Simulation summary

1. ordered Hg$_{0.5}$Zn$_{0.5}$S [Pna2$_1$]: PET-OMAD-S (machine-learned potential) E$_{form}$ -0.5 eV/atom
2. Ga6P5As [P31m]: hybrid DFT (HSE06) E$_{form}$ -0.5 eV/atom
3. Mg$_2$PdAl [P6$_3$/mmc]: mBEEF (remark: doubtful: it includes the strain energy of another functional's geometry) E$_{form}$ -0.6 eV/atom
4. PbTe$_3$ [P4/nmm]: hybrid DFT (HSE06) (remark: doubtful: it includes the strain energy of another functional's geometry) E$_{form}$ -0.1 eV/atom
5. Co$_2$PtNi$_3$ [Amm2]: PET-OMat-S (machine-learned potential) E$_{form}$ 0.0 eV/atom
6. Au$_3$Cu$_8$ [C2/m]: hybrid DFT (HSE06) E$_{form}$ -0.1 eV/atom
7. HfZr$_2$SSe$_3$Te$_2$ [Cm]: rev-vdW-DF2 E$_{form}$ -1.3 eV/atom
8. SnPtO$_4$ [Cmmm]: SevenNet-0 (machine-learned potential) E$_{form}$ -1.0 eV/atom
9. InGa$_2$Te$_2$Se [Cm]: r2SCAN+D3(BJ) E$_{form}$ -0.5 eV/atom
10. Ni$_2$Cu$_3$In$_5$ [Cm]: DFT-PBEsol E$_{form}$ -0.1 eV/atom
11. SrZnSi [P6$_3$/mmc]: DFT-PBEsol E$_{form}$ -0.5 eV/atom
12. In$_3$La$_2$YGa$_3$ [Amm2]: WC (remark: doubtful: it includes the strain energy of another functional's geometry) E$_{form}$ -0.6 eV/atom
13. V$_2$WMo$_2$ [R$\bar{3}$m]: DFT (LDA) (remark: doubtful: it includes the strain energy of another functional's geometry) E$_{form}$ -0.1 eV/atom
14. V$_2$IrC [P6$_3$/mmc]: DFT-PBEsol E$_{form}$ -0.6 eV/atom
15. Sb$_4$ScBi$_3$Se$_6$Te$_6$ [Pm]: r2SCAN+D3(BJ) E$_{form}$ -0.5 eV/atom
16. zirconium monosulfide (ZrS) [P4/nmm]: MS1 (remark: doubtful: it includes the strain energy of another functional's geometry) E$_{form}$ -1.5 eV/atom
17. Zn8N4HF3 [C222]: DFT-PBEsol (remark: doubtful: it relaxed to a cell whose proportions differ from the given one's by over 8%) E$_{form}$ -0.6 eV/atom
18. BaSbAsP [Cm]: DFT (r2SCAN) E$_{form}$ -0.7 eV/atom
19. HfRuSi [Pnma]: r2SCAN+SOC E$_{form}$ -1.0 eV/atom
20. Ti$_7$PtAg$_4$ [C2/m]: DFT (r2SCAN) (remark: doubtful: it includes the strain energy of another functional's geometry) E$_{form}$ -0.1 eV/atom
21. γ-cesium lead iodide: SevenNet-0 (machine-learned potential) E$_{form}$ -1.2 eV/atom [measured: formation enthalpy = -538.9 kJ/mol (solution calorimetry in DMSO)]
22. ordered SnHf$_{0.75}$Zr$_{0.25}$S$_3$ [Pm]: DFT-PBEsol E$_{form}$ -1.2 eV/atom
23. VWCr$_2$ [Fm$\bar{3}$m]: r2SCAN+rVV10 (remark: doubtful: it includes the strain energy of another functional's geometry) E$_{form}$ 0.1 eV/atom
24. Hf$_6$PdSb [Pm$\bar{3}$]: DFT (LDA) E$_{form}$ -0.3 eV/atom
25. Y$_4$AsTe$_3$ [I4/mmm]: r2SCAN+SOC (remark: doubtful: it includes the strain energy of another functional's geometry) E$_{form}$ -1.6 eV/atom
26. FrCsTeCl6 [F-43m]: DFT (r2SCAN) E$_{form}$ -1.5 eV/atom
27. SrMg5In2 [Immm]: r2SCAN+D3(BJ) E$_{form}$ -0.2 eV/atom
28. LaY$_2$Ga$_3$N$_6$ [C2]: PET-OMAD-S (machine-learned potential) E$_{form}$ -1.0 eV/atom
29. ordered Sn$_{0.75}$Ge$_{0.25}$P [C2/m]: r2SCAN+D3(BJ) E$_{form}$ 0.0 eV/atom
30. Cr$_{23}$C$_6$ [Fm$\bar{3}$m]: MS0 E$_{form}$ 0.2 eV/atom [measured: formation enthalpy = -327 kJ/mol (298 K)]
31. Pd20Te7 [R-3]: DFT (r2SCAN) E$_{form}$ -0.3 eV/atom
32. Rh$_8$CoNi [P2/m]: PET-OMat-S (machine-learned potential) E$_{form}$ 0.0 eV/atom